c-boron nitride; HSE06+D3; ε(0) 7 [experiment: static permittivity = 7.1 (zincblende)]
Th2Se5 in Pbcn, no. 60, structure relaxed at the r²SCAN level; TASK; calculated E_g (direct) 1.25 eV
phenacite-type lithium tungstate; DFT (PBE); mean atomic volume 14 Å³/atom [experiment: volume = 13.61 Å³/atom (diffraction)]
Ba5Nb4O15 in P-3m1, no. 164; DFT (PBE); unit-cell parameter a 5.845 Å; c-axis length 11.914 Å [experiment: a = 5.795, c = 11.788 Å (293 K, powder X-ray diffraction)]
BaFeSi4O10 in P4/ncc; optB88-vdW; spin magnetic moment of Fe 3.32 μB
inverse spinel ferroferric oxide; rev-vdW-DF2; mean atomic volume 10 Å³/atom [experiment: volume = 10.58 Å³/atom (diffraction)]
hexagonal rhenium diboride, structure relaxed at the r²SCAN level; RPA; formation energy -0.4 eV per atom
B1 sodium bromide; DFT (LDA); bulk modulus B 27 GPa [experiment: bulk modulus = 19.4 GPa (single crystal, 298 K, from single-crystal elastic constants)]
Heusler Ni2MnSn in Fm-3m; DFT (PBEsol); net magnetization 1.0 μ_B/atom [experiment: saturation moment per atom = 1.05 μB (L21, spontaneous magnetisation at 4.2 or 5 K)]
antifluorite Na2Se in Fm-3m; revPBE; mean atomic volume 28 Å³/atom [experiment: volume = 26.31 Å³/atom (diffraction)]
Pb3(B3O7)(NO3) in Pnma, no. 62; DFT (r2SCAN); mean atomic volume 14 Å³/atom [experiment: volume = 13.46 Å³/atom (293 K, diffraction)]
Li2PbGeS4 in I-42m, no. 121; DFT (PBE); formation energy -0.8 eV per atom
LiN3 in C2/m; hybrid DFT (HSE06); elastic constant C33 146 GPa; elastic constant C44 1.8 GPa; elastic constant C66 15.3 GPa
europium(II) fluoride in Fm-3m, no. 225; DFT (PBE) (remark: the same as its TO mode, since it is a metal in this method); LO phonon frequency at Γ 159 cm-1 [experiment: zone-centre LO phonon = 347 cm⁻¹ (fluorite, 298 K)]
rutile tin dioxide in P42/mnm, no. 136, structure relaxed at the r²SCAN level; QSGW; calculated E_g (direct) 4.62 eV [experiment: band gap = 3.6 eV (rutile, single crystal)]
chalcopyrite copper indium sulfide; PBE+D3; longitudinal sound speed 4.70 km s⁻¹; shear sound velocity 2.29 km s⁻¹; Debye temperature T_D 274 K [experiment: Debye temperature = 273 K (chalcopyrite, low-temperature limit, T to 0 K)]
CeSn3 in Pm-3m, no. 221; rVV10; spin magnetic moment of Ce 0.77 μB
indium niobate in P2/c, no. 13; revPBE; unit-cell parameter a 4.922 Å; unit-cell parameter b 5.920 Å; c-axis length 5.226 Å; β 91.09 degrees [experiment: a = 4.836, b = 5.771, c = 5.144 Å (powder X-ray diffraction, on the paper's own axes)]
Na2ZnGe2S6 in Cc, no. 9; DFT (r2SCAN); unit-cell parameter a 7.303 Å; unit-cell parameter b 12.384 Å; c-axis length 11.545 Å; β 100.66 degrees
NaCl-type lithium iodide; vdW-DF-cx; elastic constant C33 43.5 GPa; elastic constant C44 15.2 GPa; elastic constant C66 15.2 GPa [experiment: C44 = 13.5 GPa (single crystal, 298 K)]
orthorhombic gadolinium orthoferrite; B3LYP; spin magnetic moment of Gd 6.86 μB; spin magnetic moment of Fe 3.92 μB
C15 ZrFe2 in Fd-3m, no. 227; DFT (r2SCAN); orientation-averaged shear modulus G 84.6 GPa; E_iso 210 GPa; ν_iso 0.239; elastic constant C11 230 GPa; elastic constant C12 86.3 GPa; elastic constant C13 86.3 GPa [experiment: shear modulus = 75.6 GPa (C15 Laves, polycrystal, corrected for porosity, ultrasonic pulse-echo), Young's modulus = 186 GPa (polycrystal, sound velocities), Poisson's ratio = 0.26 (polycrystal, derived from the sound-velocity E and G of Okada et al.)]
dimolybdenum nitride in I41/amd, no. 141; rVV10; mean atomic volume 12 Å³/atom [experiment: volume = 11.76 Å³/atom (diffraction)]
CuFeS2 in I-42d; LAK (remark: in its own antiferromagnetic order); net magnetization 0.0 μ_B/atom